Simulation summary

1. orthorhombic Au₅SnAs₂ in Immm: HSE06 theoretical bandgap 0.00 eV
2. MoAl in Fd-3m, (001) surface, 4.6 Å film: PBEsol+DMFT theoretical bandgap 0.00 eV
3. orthorhombic lanthanum orthoniobate (LaNbO₄) in Cmc2₁: HSE06 theoretical bandgap 4.52 eV; vs measured: LaNbO4 (monoclinic fergusonite, C2/c): band gap 4.35 eV (powder, UV-vis diffuse reflectance)
4. orthorhombic V₃Ru in Cmcm, (001) facet, slab thickness = 10.4 Å: PBEsol theoretical bandgap 0.00 eV